Formula  Space group  System  Theory  Remark  Result  expt.
Mn6RuPdN2  P4/mmm  +1.5% biaxial strain in the (001) plane  SevenNet-0 (machine-learned potential)  -  mean atomic volume 12 A^3/atom  -
GdZnPO  R-3m  +0.5% uniaxial strain along [1-100]  MACE-MPA-0 (machine-learned potential)  -  strain energy 0.184 meV per atom; uniaxial stress (tension positive) 0.686 GPa  -
GeO  P4/nmm  -  r2SCAN+rVV10  -  a-axis length 3.554 Å; cell length c 4.303 Å; calculated density 5.415 g/cm^3; average nearest-neighbor distance 2.054 Å  -
trigonal WCo2Cu  P3m1  -  PW91  -  magnetic moment per atom 0.6 Bohr magnetons per atom  -
cubic Ag3Zn  Pm-3m  -  DFT (LDA)  -  electronic density of states near the Fermi level (within about 0.2 eV) 0.266 states/eV per atom; mean Fermi speed 12.24 10⁵ m/s  -
SrCaVO4  I4mm  -  DFT-PBE  -  electronic density of states near the Fermi level (within about 0.2 eV) 0.310 states/eV per atom; spin polarization near the Fermi level 82.66 %; highest spin magnetic moment among all atomic sites 0.763 Bohr magnetons  -
rhombohedral GaAlAsBi  R3m  (11-20) in-plane biaxial strain of +1%  PET-OMAD-S (machine-learned potential)  -  strain energy 1.617 meV per atom; average in-plane normal stress (+ tensile, − compressive) 0.923 GPa  -
rhombohedral AgAl  R-3m  -  DFT (r2SCAN)  -  compression modulus 102 GPa  -
tetragonal Rb3NbO8  I-42m  -  DFT (r2SCAN)  -  electron effective mass m* 2.31 m_e  -
CdZnO2  P3m1  +2% biaxial strain in the (0001) plane, other dimensions held  DFT-PBE  -  average nearest-neighbor distance 2.068 Å; minimum first-shell distance around Zn 1.987 Å; longest Zn bond length in the first coordination shell 2.100 Å  -
tetragonal Sn2STe  P4/mmm  at 0.5 GPa  MACE-MPA-0 (machine-learned potential)  without LO-TO splitting  highest optical phonon frequency at Γ 114 cm-1  -
rock-salt InP  -  -  DFT-PBEsol  -  mean atomic volume 20 A^3/atom  InP (F-43m): volume 25.41 Å³/atom (diffraction)
rhombohedral TiCrS3  R3c  -  DFT-PBE  -  electronic density of states near the Fermi level (within about 0.2 eV) 0.423 states/eV per atom; spin polarization near the Fermi level -75.25 %; highest spin magnetic moment among all atomic sites 2.199 Bohr magnetons  -
karrooite (MgTi2O5)  Cmcm  sheared by +6.75% between the [010] and [001] axes  DFT-PBEsol  -  average nearest-neighbor distance 1.877 Å; minimum first-shell distance around O 1.801 Å; longest O bond length in the first coordination shell 2.292 Å  -
CaAl2Si2-type BaMg2As2  -  -  DFT-PBEsol  -  calculated minimum direct band gap 1.297 eV  -
cubic BaTaO3  Pm-3m  (111) in-plane biaxial strain of +1.5%  PET-OMAD-S (machine-learned potential)  -  mean atomic volume 14 A^3/atom  -